DFT results

Within DFT (PBE), xenotime YPO<sub>4</sub> (I4<sub>1</sub>/amd, #141) is found to have an elastic modulus C<sub>44</sub> of 70.37 GPa, an ω<sub>max</sub>(Γ) of the simulation cell of 1007 1/cm, a Hill-averaged Poisson ratio of 0.300, an aggregate compressional wave velocity V<sub>P</sub> of 7.160 km s⁻¹, a transverse acoustic velocity v<sub>T</sub> in polycrystalline form of 3.825 km s⁻¹ and a Debye temperature from elastic constants of 552.0 K.
A (110) slab of cobalt nickel boride CoNi<sub>3</sub>B<sub>2</sub> (Fmm2, #42) (7.3 Å thick) was studied in DFT-LDA (remark: doubtful: it includes the strain energy of another functional's geometry), where its surface energy equals 3.27 J/m^2.
Te-I (0001) (9.9 Å thick) was studied in SevenNet-0+D3(BJ) (machine-learned potential) (remark: doubtful), where its surface energy equals 0.38 J/m^2.
the copper oxide CuO (P4<sub>2</sub>/mmc, #131) was studied in DFT (PBE), where its V/N equals 11.2 Å3/atom. In experiments on CuO (C2/c), the volume is 9.85 Å³/atom (diffraction).
Within DFT (PBEsol), Ag<sub>2</sub>SbPS<sub>6</sub> (Cm, #8) is found to have a harmonic average of the effective mass of holes over crystal directions of 0.987 mₑ.
Within rev-vdW-DF2, a 2D sheet of BAs (P6<sub>3</sub>/mmc, #194) (4-layer slab) (remark: doubtful) is found to have a WF of 5.16 eV.
zinc-blende Si<sub>0.5</sub>Ge<sub>0.5</sub> (F-43m, #216) was studied in optB86b-vdW, where its Debye temperature from elastic constants equals 441.5 K.
Within DFT (PBEsol), a neutral vacant silicon site (site 5 of 5) in ordered WGe<sub>0.75</sub>Si<sub>1.25</sub> (Pm, #6) (24-atom simulation cell) is found to have a D(E) averaged from about 0.4 eV below to about 0.4 eV above E<sub>F</sub> of 0.353 states/eV per atom.